Computed values

According to revPBE, Ge3SiO8 [Cmmm] (remark: doubtful: it includes the strain energy of another functional's geometry) has an E_f of -1.68 eV atom⁻¹. According to SevenNet-l3i5 (machine-learned potential), ordered Sr0.5Ba0.5ZrO3 [Pmm2] has a K_0 of 141 GPa. According to r2SCAN, niobium monophosphide (NbP) [I41md] has a K_0 of 195 GPa. Measurements on NbP (I41md) find a bulk modulus of 207 GPa (synchrotron XRD in a diamond anvil cell). At the HSEsol level, the copper gallium scandium selenide Cu2GaScSe4 [I-4] shows a calculated band gap E_g of 2.07 eV. According to HSEsol, the zirconium tungsten oxide ZrWO5 [Pm] has a calculated smallest direct gap of 2.104 eV. According to MACE-MPA-0 (machine-learned potential), CdMn2SnO6 [R3] has a C44 of 47.97 GPa, a Poisson's ratio (Voigt–Reuss–Hill average) of 0.365, a v_L (polycrystal) of 6.049 km/s, a transverse acoustic velocity v_T in polycrystalline form of 2.788 km/s and a Θ_D (elastic) of 408.2 K. According to MACE-MPA-0 (machine-learned potential), calcium digermanide (CaGe2) [I4/mmm] has a Hill-averaged shear modulus G_H of 13.22 GPa, an isotropic Young's modulus in the Voigt–Reuss–Hill (VRH) scheme of 36.62 GPa, a relative energy vs. the R-3m polymorph of 152.2 meV/atom, a Poisson's ratio (Voigt–Reuss–Hill average) of 0.385, a v_L (polycrystal) of 3.927 km/s and a transverse acoustic velocity v_T in polycrystalline form of 1.697 km/s. At the r2SCAN+rVV10 level, BiPb2PS6 [C2/m] (remark: doubtful: it includes the strain energy of another functional's geometry) shows an E_f of -0.28 eV atom⁻¹.